HISS gives InGa3P2Sb2 (P3m1, No. 156) (constrained to the InAl3P2Sb2 lattice) (remark: doubtful) a theoretical bandgap of 0.28 eV.
TASK gives Mg4SnGeO8 (F-43m, No. 216) a theoretical bandgap of 4.41 eV.
DFT-LDA gives ordered Sc0.5Al0.5N (P4/nmm, No. 129) (remark: doubtful: the gap is so narrow that the bands may be crossed or inverted) a theoretical bandgap of 0.06 eV.
hybrid DFT (HSE06) gives Be3CdS3Se (R3m, No. 160) a theoretical bandgap of 1.79 eV.
DFT-LDA predicts that Sc2InTe (R3m, No. 160) (constrained to the Sc2InSe lattice) has a theoretical bandgap of 0.00 eV.
HSEsol gives ThNBr (P4/nmm, No. 129) a theoretical bandgap of 3.72 eV.
DFT (r2SCAN) gives SrCuO2 (P4/mmm, No. 123) (constrained to the CaCuO2 lattice) a theoretical bandgap of 0.00 eV. Experiment gives unstrained SrCuO2 (Cmcm) a band gap of 1.42 eV (single crystal, 300 K, polarized absorption).
LAK predicts that Cd4ZnSeTe4 (R3m, No. 160) has a theoretical bandgap of 1.06 eV.
AM05 predicts that Sc2RuNi (P4/mmm, No. 123) (P = 20 GPa) has a theoretical bandgap of 0.00 eV.
DFT (r2SCAN) predicts that CsLiMgS2 (C2/m) has a theoretical bandgap of 3.80 eV.
DFT (PBEsol) predicts that In2AlGaN3Sb (Cm, No. 8) (constrained to the In2AlGaN3As lattice) has a theoretical bandgap of 0.00 eV.
DFT (PBEsol) predicts that La2Cu2GeAl (P-6m2, No. 187) (constrained to the La2Cu2GeSn lattice) has a theoretical bandgap of 0.00 eV.
DFT (r2SCAN) gives Rb2AgRhH6 (P-3m1, No. 164) ((0001) in-plane biaxial strain of -4.5%, no out-of-plane cell relaxation) a theoretical bandgap of 2.71 eV.
vdW-DF-cx gives In2Al5As4P3 (R3m, No. 160) a theoretical bandgap of 0.92 eV.
HISS gives ordered AlP0.6Sb0.4 (R3m, No. 160) a theoretical bandgap of 1.19 eV.
DFT (r2SCAN) predicts that CaSc2TiO6 (R-3) has a theoretical bandgap of 4.00 eV.
DFT (r2SCAN) predicts that Mg2LaCdP3 (P6_3/mmc, No. 194) has a theoretical bandgap of 0.57 eV.
mTASK gives Rb3TaSe2Po2 (Fmm2, No. 42) a theoretical bandgap of 2.52 eV.
DFT (r2SCAN) predicts that AgCu2Al (Ama2) has a theoretical bandgap of 0.00 eV.
AM05 predicts that Cs5F4Cl (C2/m, No. 12) has a theoretical bandgap of 5.19 eV.
TASK gives ordered Sn0.125Si0.875 (Cm, No. 8) ((001) plane strained biaxially by -1.6%) a theoretical bandgap of 0.52 eV.
MN15-L gives Cu3Au-type VPt3 a theoretical bandgap of 0.00 eV.
HSEsol predicts that LiCa2NSe (P4/mmm) has a theoretical bandgap of 1.81 eV.
DFT (r2SCAN) gives MoRhAl (I4mm, No. 107) a theoretical bandgap of 0.00 eV.